Compound & Space group & System & Method & Remark & Result & expt. \\
\hline
Cd4MgZnSe5Te & Cm & - & BLYP+D3(BJ) & - & CBM effective mass 0.09 m₀ & - \\
monoclinic Sc2InN3 & C2/m & - & r2SCAN meta-GGA & without LO-TO splitting & highest optical phonon frequency at Γ 620 1/cm & - \\
orthorhombic HfPdGeSi & Pmn2_1 & at the lattice parameters of TiPdGeSi & vdW-DF-C09 & - & computed band gap E_g 0.00 eV & - \\
OsRuP4 & P2/m & - & LDA (VWN) & - & computed minimum direct band gap 1.016 eV & - \\
tetragonal TaCu5 & P4/mmm & - & EAM (force field) & without LO-TO splitting & highest optical phonon frequency at Γ 261 1/cm & - \\
BaSrLa2I10 & C2 & - & PET-OMat-S (machine-learned potential) & - & max. Γ phonon freq. (computed cell) 130.4 1/cm & - \\
HgZnTe2 & P-4m2 & +1.5% biaxial strain in the (001) plane & HSE06 hybrid DFT & - & computed band gap E_g 0.90 eV & - \\
tetragonal BaAg2Te2 & I4/mmm & - & GGA-PBEsol & - & volume 27.8 Å³ per atom & - \\
orthorhombic ordered Sc0.2Ga0.2Al0.6N & Imm2 & - & GGA-PBEsol & - & static k value 10.0 & - \\
ScAlRu2 & Fm-3m & - & PET-OMAD-S (machine-learned potential) & - & bulk modulus B 167 GPa & - \\
tetragonal VMoO5 & P4/n & - & r2SCAN+D3(BJ)-ATM & - & largest atomic spin magnetic moment 0.724 μB & ordered moment 0.41 μB (for V, 2 K, neutron powder diffraction) \\
tetragonal In3Ga2Al2P7 & I-4m2 & - & PET-MAD-S 1.6+D3(BJ) (machine-learned potential) & without LO-TO splitting & highest optical phonon frequency at Γ 456 1/cm & - \\
tetragonal Cs2SbOF5 & I4mm & - & r2SCAN meta-GGA & doubtful: two programs disagree under PBEsol & volume 21.8 Å³ per atom & - \\
CaAuP & P63/mmc & - & HSE06 hybrid DFT & - & wavenumber of the lowest-lying optical phonon at the Brillouin zone centre (negative if imaginary) 56.62 1/cm & - \\
Ga2Al3N5 & I4/mmm & at 2 GPa & HSE06 hybrid DFT & - & computed band gap E_g 3.45 eV & Al0.6Ga0.4N (alloy, wurtzite, P63mc): band gap 4.72 eV (film, 295 K, optical transmission) \\
triclinic ZnTiO3 & P-1 & under biaxial strain of +2% in the (001) plane & r2SCAN meta-GGA & - & strain energy per atom 4.425 meV atom⁻¹; direction-averaged in-plane stress σ_ip (positive for tension) 2.498 GPa & - \\
tetragonal ordered KLiSe0.5Te0.5 & P4mm & [110] axis strained uniaxially by +2.4% & PET-OMat-S (machine-learned potential) & - & strain energy per atom 1.788 meV atom⁻¹; uniaxial normal stress (compression negative) 0.857 GPa & - \\
monoclinic ordered CaGe2As0.5P1.5 & Pm & - & r2SCAN+rVV10 & - & wavenumber of the lowest-lying optical phonon at the Brillouin zone centre (negative if imaginary) 76.65 1/cm & - \\
tetragonal RhPdCu6 & P4/mmm & at the lattice parameters of RhNiCu6 & r2SCAN meta-GGA & doubtful & density of states N(E) averaged over approximately E_F ± 0.2 eV 0.618 states/eV per atom & - \\
tetragonal CeOsSi3 & I4mm & - & GGA-PBEsol & - & volume 17.2 Å³ per atom & - \\
rhombohedral ordered In0.6Ga0.4As0.8Sb0.2 & R3m & - & GGA-PBEsol & - & bulk modulus B 55 GPa & - \\
orthorhombic Ni2Ta4S7O5 & Amm2 & - & HSE12 & doubtful & computed band gap E_g 0.47 eV & - \\
orthorhombic HfSi & Cmcm & at the lattice parameters of TiSi & rMS-RPBEl & - & computed band gap E_g 0.00 eV & - \\
triclinic RbGaBrCl2 & P1 & - & PET-OMat-S (machine-learned potential) & - & volume 37.3 Å³ per atom & - \\